First-principles data

Compound & Space group & System & Functional & Remark & Result & measured \\
\hline
TiZrTe4 & P2/m & - & LDA & - & DOS within ~0.4 eV of EF 0.512 states/eV per atom & - \\
CuRh2Mo & I4/mmm & - & PBEsol & doubtful: it relaxed to a cell whose proportions differ from the given one's by over 8% & DOS within ~0.4 eV of EF 0.637 states/eV per atom; isotropic shear modulus μ (Hill approximation) 111.9 GPa; VRH-averaged elastic modulus E 295.2 GPa; Hill-averaged Poisson ratio 0.319; isotropic aggregate VP 6.096 km/s; polycrystalline transverse sound velocity 3.145 km/s & - \\
Co2Sc5Te & Fmmm & Ta_{Sc} (4-fold site), 1 in 20 & r2SCAN & - & unit-cell edge length a 9.539 Å; lattice parameter b 9.630 Å; lattice constant c 13.74 Å; doped-site bond distance d_avg, averaged over the 4 nearest neighbours 2.434 Å; relative change in volume per atom -0.722 % & - \\
ZrHfCS & R3m & neutral V_{Hf}, 28-atom cell, from the pure elements & HSE06 & doubtful: it includes the strain energy of another functional's geometry & formation energy E_f 5.3 eV & - \\
AgPt2 (10-11) & P-3m1 & 13.6 Å film & rMS-RPBEl & doubtful: it includes the strain energy of another functional's geometry & surface energy γ 1.6 J m⁻² & - \\
CaTaN2 & R-3m & - & TASK & - & DOS within ~0.2 eV of EF 0.298 states/eV per atom; mean carrier speed at the Fermi energy 6.282 10⁵ m/s & - \\
MoW2NbS8 & Imm2 & Sb_{W}, 1 in 4 & HISS & - & DOS within ~0.4 eV of EF 0.237 states/eV per atom & - \\
stannite HgCu2SiTe4 & I-42m & Sn_{Cu}, 1 in 8 & MACE-MPA-0 (machine-learned potential) & - & substitutional energy 1.0 eV & - \\
In4N2AsSb & Pmm2 & P_{As}, 1 in 4 & PBEsol & - & DOS within ~0.4 eV of EF 0.236 states/eV per atom & - \\
Cu3Ag2 (001) & P4/nmm & 16.4 Å film & PBEsol & - & DOS within ~0.2 eV of EF 0.294 states/eV per atom & - \\
Mg6CrS8 & Fm-3m & - & HISS & - & maximum atom-resolved spin moment 3.064 Bohr magnetons & - \\
monoclinic 1T'-WTe2 & - & sheet, 2 layers & optPBE-vdW & - & workfunction 4.7 eV & WTe2 (Pmn21): work function = 4.9 eV ((001) face, laser ARPES) \\